How well do first-principles methods describe BaSi2B2O8 (Pnma)?

### Volume
| source | value | notes |
|---|---|---|
| lab | 11.57 Å³/atom | diffraction |
| r²SCAN | 11.67 Å³/atom | calculated |